Within SevenNet-0 (machine-learned potential), Mo substituting for Nb (next to 3 C and 3 N) in Nb3CN2 (P-6m2) (1 in 12) is found to have a substitution energy of 0.88 eV.

ScGeBiTe4 (R3m) was studied in r²SCAN+rVV10, where its formation energy equals -0.60 eV/atom.

a W4Mo3(110) slab (I4/mmm) (11.1 Å slab) was studied in DFT-PBEsol, where its work function equals 4.75 eV.

Within PET-OMat-S (machine-learned potential), ilmenite-type NiTiO3 is found to have a volume of 10.4 Å³/atom. Experimentally, it has a volume of 10.08 Å³/atom (diffraction).

LiInO2 (R-3m) was studied in DFT-PBE (remark: doubtful), where its hole mass (harmonic mean over directions) equals 1.135 m_e.

Within B3LYP, Ba2CaMoO6 (I4/m) is found to have a calculated widest gap near the Fermi level of 3.854 eV and a calculated gap between filled and empty levels of 3.854 eV.

Within DFT-PBE, sulfur substituting for selenium (S_Se) (site 2 of 3) in CdZn3Se3Te (Pmm2) (on 1 of 12 sublattice sites) is found to have a lattice constant a of 4.197 Å, a lattice constant b of 4.204 Å, a lattice constant c of 11.92 Å, a mean distance from the doped site to its 4 nearest neighbours of 2.495 Å and a change in volume per atom of -0.894 %.

Within DFT-PBE, aluminum substituting for silicon (Al_Si) in Ge3Si (P-4m2) (on 1 of 8 sublattice sites) (remark: doubtful) is found to have a substitution energy of 0.13 eV.

An atomically thin sheet of Fe2PAsSe6 (Cm) (2 monolayers) was studied in rev-vdW-DF2 (remark: doubtful), where its density of states within about 0.2 eV of the Fermi level equals 0.751 states/eV per atom.

SnSi3C2Ge2 (P3m1) was studied in DFT-PBE (remark: doubtful), where its density of states within about 0.4 eV of the Fermi level equals 0.111 states/eV per atom.

Within DFT-PBE, BaAg2As2 (I4/mmm) is found to have a lattice constant a of 4.586 Å, a lattice constant c of 11.40 Å, a density of 6.965 g/cm³, a mean distance to the nearest neighbour of 2.860 Å and a mean distance from Ba to its 16 nearest neighbours of 3.580 Å. When BaAg2As2 (I4/mmm) is measured, a = 4.603, c = 10.867 Å (single crystal, 295 K, single-crystal and powder X-ray diffraction).

a HfGa2-type TiAl2(001) slab (18.1 Å slab) was studied in PET-OMat-S (machine-learned potential), where its surface energy equals 1.54 J/m2.